{"formula": "IrNiO4", "case": "(001) film, about 10 Å thick (on the ordered crystal's own axes), with S for the outermost O", "xc": "MS1", "calculated VBM–CBM gap [eV]": 0.0}
{"formula": "Hf6Fe5Co", "sg": "Immm", "case": "(001) surface, 6.6 Å film", "xc": "PBEsol", "vacuum work function [eV]": 4.3}
{"formula": "Zn4P6N12O", "sg": "I-43m", "case": "Sb substituting for Zn, 1 in 8", "xc": "GAM", "total magnetic moment per cell [μ_B]": 0.999, "maximum local spin moment [μ_B]": 0.298}
{"formula": "La6In2CO", "sg": "Fm-3m", "case": "Sc substituting for In, 1 in 8", "xc": "PBEsol", "remark": "doubtful", "substitutional energy [eV]": 2.4}
{"formula": "Al2AgSc2", "sg": "#127", "case": "substitutional cadmium impurity at the silver site, 1-in-6 replacement", "xc": "HSE06", "substitutional energy [eV]": -0.1}
{"formula": "Ti2AlKO6", "sg": "#15", "case": "(1 0 0) surface, 8.4 Å slab", "xc": "HSE06", "calculated VBM–CBM gap [eV]": 2.4}
{"formula": "BaSr2Sc2O6", "sg": "I4/mmm", "case": "Mg substituting for Sr, 1 in 6", "xc": "HISS", "calculated widest band gap in the vicinity of the Fermi level [eV]": 4.016, "calculated E_LUMO − E_HOMO [eV]": 4.016}
{"formula": "Tl2ZnI4", "sg": "P21", "xc": "DD-RSH-CAM", "calculated widest band gap in the vicinity of the Fermi level [eV]": 4.340, "calculated E_LUMO − E_HOMO [eV]": 4.340}
{"formula": "PbAl7Cu4Ca", "sg": "#5", "case": "near configuration", "xc": "PBEsol", "density of states within about 0.4 eV of the Fermi energy [states/eV per atom]": 0.274, "energy change ΔE on forming the pair from isolated defects [eV]": 0.050}
{"formula": "VB3", "sg": "#12", "case": "substitutional carbon impurity at the boron site (4-fold site), 1-in-18 replacement", "xc": "HSE06", "density of states within about 0.4 eV of the Fermi energy [states/eV per atom]": 0.102}
{"formula": "ScPdSi", "sg": "P-6m2", "case": "(11-20) surface, 8.4 Å film", "xc": "r2SCAN+SOC", "vacuum work function [eV]": 4.1}
{"formula": "AlAg2Ba", "sg": "#166", "xc": "PBEsol", "E_form [eV atom⁻¹]": -0.2}
{"formula": "AgAlO2", "sg": "P63/mmc", "xc": "Hartree-Fock", "calculated widest band gap in the vicinity of the Fermi level [eV]": 11.05, "calculated E_LUMO − E_HOMO [eV]": 11.05, "experiment": "AgAlO2 (β, cristobalite type): band gap = 2.95 eV"}
{"formula": "Ga2Ce", "sg": "#191", "xc": "r²SCAN", "total magnetic moment per atom [μB per atom]": 0.4, "experiment": "saturation moment per atom = 0.4667 μB"}
{"formula": "MoWOsTe4", "sg": "P-1", "xc": "mBEEF", "remark": "doubtful: it includes the strain energy of another functional's geometry", "E_form [eV atom⁻¹]": -0.2}
{"formula": "ScAlTiO5", "sg": "Cmc21", "case": "N substituting for O (site 4 of 5), 1 in 30", "xc": "PBEsol", "substitutional energy [eV]": 5.4}
{"formula": "GaPt2Ti", "sg": "#194", "case": "(10-10) surface, 7.3 Å slab", "xc": "r²SCAN", "surface energy per unit area [J m-2]": 2.2}
{"formula": "Au4LiPd2", "sg": "Immm", "xc": "r²SCAN", "bulk modulus B [GPa]": 137}
{"formula": "Cr2MnSrO8", "sg": "#147", "case": "substitutional vanadium impurity at the chromium site, 1-in-6 replacement", "xc": "PBEsol", "remark": "not the ground state", "total magnetic moment per cell [μ_B]": 14, "maximum local spin moment [μ_B]": 3.446}
{"formula": "Zr2PdGa", "sg": "P4/mmm", "case": "(110) surface, 8.5 Å film", "xc": "PET-OMat-S (machine-learned potential)", "surface energy per unit area [J m-2]": 1.3}
{"formula": "ZnCdTe2", "sg": "#26", "xc": "bond-order (force field)", "atomic volume [Å^3/atom]": 31}
{"formula": "Pd6Ge2S", "sg": "P31m", "case": "neutral Ge vacancy, 27-atom cell, from the pure elements", "xc": "PBEsol", "defect formation energy [eV]": 1.9}
{"formula": "Sc4BBrCl4", "sg": "C2/m", "case": "(010) surface, 3.6 Å film", "xc": "PBEsol", "surface energy per unit area [J m-2]": 0.8}
{"formula": "Rh2CaGe2", "sg": "#139", "case": "(1 0 0) surface, 6.2 Å slab", "xc": "MACE-MPA-0 (machine-learned potential)", "surface energy per unit area [J m-2]": 1.3}